Al2Cu [P-3m1], +1% equibiaxial strain in (0001) | PET-OMat-S (machine-learned potential) | volume: 14.9 Å³/atom; vs experimental value: unstrained Al2Cu (I4/mcm): volume = 14.96 Å³/atom (diffraction)
TaMo2ReS8 [P2/m], at 4.5 GPa | rev-vdW-DF2 | volume: 16.6 Å³/atom
Ti2CoNi3Si6 [Amm2], uniaxially strained by +1% along [001] | DFT-PBE | volume: 14.1 Å³/atom
HfTa [Cm] | DFT-PBEsol | volume: 19.5 Å³/atom
RuWO5 [Amm2], +1.5% equibiaxial strain in (010) | DFT (r2SCAN) | volume: 13.2 Å³/atom
BaSrV2O6 [P-6m2], nonmagnetic calculation | DFT-PBEsol (remark: doubtful: the cell may not be fully relaxed) | volume: 12.8 Å³/atom
GdNdFe12P7 [P-6] | PBE+U | volume: 12.3 Å³/atom
HoCr2Mn4Sn6 [Cmm2] | DFT-PBE | volume: 17.9 Å³/atom
CoNiSi4 [P4/mmm], -1% equibiaxial strain in (001) | GFN1-xTB (tight binding) | volume: 14.1 Å³/atom
Zr3Si3N8 [R3] | PET-OMAD-S (machine-learned potential) | volume: 11.6 Å³/atom
K2AgVSe4 [Fddd] | DFT-PBEsol | volume: 27.5 Å³/atom; vs experimental value: volume = 28.67 Å³/atom (diffraction)
HfNbN2 [P4/mmm] | PET-OMat-S (machine-learned potential) | volume: 11.3 Å³/atom
W2MoO9 [Cmmm] | PET-OMAD-S (machine-learned potential) | volume: 15.0 Å³/atom
NbV [Cmmm], +1.2% biaxial strain in the (010) plane | LAK | volume: 16.7 Å³/atom
InAlN2 [Pmc2_1], +0.8% equibiaxial strain in (001) | DFT (LDA) | volume: 12.6 Å³/atom
AgGaSSe [Pc], P1 order with 50% unlike pairs | RPBE | volume: 25.6 Å³/atom